compound & space group & system & experimental value & method & result \\
\hline
Hf$_{2}$C & P$\bar{3}$m1 & - & - & HSE06 & formation energy per atom -0.73 eV atom⁻¹ \\
Al4BP4Sb & R3m & at 3 GPa & - & HSE06 & theoretical band gap E$_{g}$ 0.00 eV \\
Bi$_{2}$H$_{2}$ClI$_{3}$ & P3m1 & - & - & rVV10 & effective mass of electrons 0.33 m₀ \\
SnKS$_{3}$ & P$\bar{1}$ & -3% biaxial strain in the (001) plane & - & PBEsol & lowest ω$_{opt}$(Γ) (< 0 if imaginary) 62.18 1/cm \\
TiWSi$_{2}$ & Imm2 & - & - & HSE06 & lowest ω$_{opt}$(Γ) (< 0 if imaginary) 86.42 1/cm \\
PtTiZr & P4/nmm & - & - & PET-OMat-S (machine-learned potential) & lowest ω$_{opt}$(Γ) (< 0 if imaginary) 68.57 1/cm \\
zinc-blende AlAs & F-43m & +3% uniaxial strain along [110], other dimensions held & unstrained AlAs (F-43m): refractive index 3.2 (300 K); unstrained AlAs (zincblende, F-43m): electronic permittivity 8.16 & r²SCAN & lowest ω$_{opt}$(Γ) (< 0 if imaginary) 339.7 1/cm; mean clamped-ion dielectric constant 8.364; long-wavelength refractive index n$_{∞}$ averaged over polarisation directions 2.892 \\
wakefieldite (yttrium orthovanadate) & - & - & C33 313.7 GPa (zircon, 300 K, ultrasonic), C44 48.3 GPa; YVO4 (I41/amd): Poisson's ratio 0.33 (single crystal, Nd-doped) & PBEsol & c$_{33}$ 317.5 GPa; c$_{44}$ 45.84 GPa; Poisson's ratio ν$_{H}$ in the Hill approximation 0.337; polycrystalline longitudinal sound velocity 6.922 km s⁻¹; aggregate shear-wave velocity V$_{S}$ 3.434 km s⁻¹; elastic Debye temperature θ$_{D}$ 486.1 K \\
θ-dinickel silicide & P6$_{3}$/mmc & - & volume 10.51 Å³/atom (diffraction) & r²SCAN & volume per atom 10.6 Å³/atom \\
TiSi2C3 & P3m1 & at 10 GPa & - & evGW0@r2SCAN & theoretical lowest direct bandgap 1.979 eV \\
beta-cobalt pyroarsenate & - & at 10 GPa & - & HSE06 & max. atomic spin moment m$_{s}$ 2.696 μB \\
ZrIn$_{2}$Br$_{6}$ & P$\bar{3}$m1 & - & - & vdW-DF3-opt2 & volume per atom 31.9 Å³/atom \\